Calculated properties

When ZnSnAs2 (I-42d) is measured, the volume is 25.04 Å³/atom (diffraction). PBEsol predicts that chalcopyrite zinc tin arsenide has a mean atomic volume of 25.1 Å^3/atom.

PBE+D3 predicts that a sheet of InGaSe2 (two layers, turned 180°, Se over a hollow) (remark: doubtful: it includes the strain energy of another functional's geometry) has a bilayer binding energy of 0.270 J/m².

PBEsol predicts that ordered Cd0.25Hg0.25Zn0.5S0.5Se0.5 in P3m1 ((1+1) SL) has a B0 of 62 GPa.

RPBE+D3 gives a sheet of CdInAlS4 (two layers, turned 180°, S over S) (remark: doubtful) an EA of 3.94 eV.

PBEsol predicts that ordered Zn0.5Hg0.5HfO3 in R32 ((1+1) SL) has an electron effective mass m* of 0.42 m₀.

SevenNet-0 (machine-learned potential) predicts that MnFe2Ni in Pmmm has a mean atomic volume of 11.8 Å^3/atom.

LDA (VWN) gives metallic lithium (Li) in Fm-3m a mean density of states in a window of roughly ±0.4 eV centred on EF of 0.489 states/eV per atom.

HSE06@PBE gives a sheet of Sb2SeTe2 (two layers, turned 180°, Te over Sb) (remark: doubtful) an ionisation energy of 5.32 eV.

LDA+SOC gives Ti2TaNbMo4 in P2/m (1 + 1 superlattice) (remark: doubtful: it includes the strain energy of another functional's geometry) a formation energy of -0.07 eV atom⁻¹.

PET-MAD-S 1.6 (machine-learned potential) gives Pb4C2SiGe in Pm (1 + 1 superlattice) a mean atomic volume of 24.8 Å^3/atom.

PET-OMAD-S (machine-learned potential) predicts that ordered AlP0.5As0.25Sb0.25 in Cm has a mean atomic volume of 23.0 Å^3/atom.

r2SCAN+rVV10 gives ordered MoTe0.5S0.5Se in R3m ((2+2) SL) (remark: doubtful: it includes the strain energy of another functional's geometry) a formation energy of -0.66 eV atom⁻¹.